Simulation summary

r²SCAN+rVV10 predicts that ScOCl (Pmmn) has a V/N of 18.4 Å³/atom.
DFT-PBEsol predicts that LaPdInGa2 (I-4m2) has a V/N of 20.4 Å³/atom.
DFT (LDA) gives cubic BaCaO6SnTi (#216) a V/N of 12.4 Å³/atom.
BEEF-vdW gives AlB2-type magnesium diboride a V/N of 9.6 Å³/atom. Measurements on it find a volume of 9.68 Å³/atom (diffraction).
DFT-r2SCAN predicts that cristobalite-type AlPO4 (I-4) (-2% biaxial strain in the (001) plane) has a V/N of 15.0 Å³/atom. In experiments on unstrained AlPO4 (P3121), the volume is 12.86 Å³/atom (diffraction).
MACE-MPA-0 (machine-learned potential) gives Ga4BAs5 (R3m) a V/N of 21.8 Å³/atom.
DFT-r2SCAN predicts that trigonal CsGaHP (#156) has a V/N of 23.0 Å³/atom.
DFT-PBEsol gives orthorhombic C4Nb2TaTi (#47) a V/N of 10.7 Å³/atom.
DFT-PBEsol gives Cu6Se3S (R3) a V/N of 15.8 Å³/atom.
DFT-PBEsol predicts that trigonal Ce2N2S (#164) has a V/N of 17.2 Å³/atom.
MACE-MPA-0 (machine-learned potential) gives chalcopyrite CuGaS2 (I-42d) a V/N of 19.2 Å³/atom. When it is measured, the volume is 18.72 Å³/atom (diffraction).
DFT-PBEsol gives zinc-blende scandium(III) nitride a V/N of 14.2 Å³/atom. Measurements on ScN (Fm-3m) find a volume of 11.46 Å³/atom (diffraction).
DFT-r2SCAN predicts that orthorhombic Fe2MgO3 (#71) has a V/N of 9.5 Å³/atom.
DFT-r2SCAN gives trigonal Bi2K2SnZn (#156) a V/N of 38.3 Å³/atom.
DFT-r2SCAN gives tetragonal IrPt4 (#87) (uniaxial [110] strain of +2%) a V/N of 15.1 Å³/atom.
rVV10 predicts that trigonal Ge3SSe5 (#156) has a V/N of 23.2 Å³/atom.
MACE-MPA-0 (machine-learned potential) predicts that NiAs-type ScTe (P63/mmc) (+2% biaxial strain in the (11-20) plane) has a V/N of 26.2 Å³/atom.
optB86b-vdW gives In2GaN2As (P3m1) a V/N of 18.0 Å³/atom.
DFT-PBEsol gives orthorhombic NbTi (#74) a V/N of 17.0 Å³/atom.
TM gives trigonal Cd5MgS2Te4 (#156) (at 3 GPa) a V/N of 29.1 Å³/atom.
HISS+SOC predicts that tetragonal HfIn4Ta (#123) (+1% biaxial strain parallel to (001)) has a V/N of 22.5 Å³/atom.
GFN1-xTB (tight binding) gives Sn3GeSi (R3m) a V/N of 29.1 Å³/atom.
DFT-r2SCAN gives tetragonal Bi2BrS4Tm (#123) a V/N of 26.3 Å³/atom.
OFR2 predicts that tetragonal AlNaS2 (#119) has a V/N of 19.8 Å³/atom.